DFT results

compound  space group  system  experiment  functional  remark  computed band gap [eV]
Mg2HgZn3Te6  P3m1, trigonal  -  -  PBEsol0  -  1.99
Ba2Ag2Se3  C2/m, monoclinic  -  -  DFT-HSE06  -  2.02
ilmenite ZnSnO3  -  -  optical gap = 3.7 eV (at an unstated temperature, by optical absorption)  GW (G₀W₀@r2SCAN)  -  3.46
Zn3STe2  Cmc21, orthorhombic  -  -  DFT-PBEsol  -  1.50
HgGaS2  I4/mcm, tetragonal  -  -  DFT-r2SCAN  -  0.00
rhombohedral LaAlO3  R-3c, rhombohedral  -  band gap = 5.6 eV (perovskite)  r2SCANh  -  5.20
AgGaTeS  I212121, orthorhombic  -  -  evGW0@r2SCAN  -  1.61
P4Se3  Pnma  on the lattice of As4Se3  -  HSE06+D3(BJ)  -  2.34
Hf2N2O  I4/mmm  -  -  DFT-HSE06  -  3.02
Ni4BC  P4/mmm, tetragonal  -  -  OFR2  -  0.00
AuCuAsO4  I-4, tetragonal  -  -  MGGAC  doubtful: a missing or small moment may come from starting with too little spin, or none  0.00
FeIr3Rh  Cm  -  -  DFT-HSE06  not the ground state  0.00
CaZn2H3O3F3  Cm, monoclinic  -  -  DFT-HSE06  -  5.61
tetragonal PbTiO3  -  -2% strain applied along the [100] axis  -  GW (G₀W₀@PBEsol)  -  3.72
AlB3P2Sb2  Cmm2, orthorhombic  at p = 12 GPa  -  DFT-r2SCAN  -  0.00
Ba4N2HI  R-3m, rhombohedral  +0.75% strain applied along the [0001] axis  -  DFT-r2SCAN  -  1.39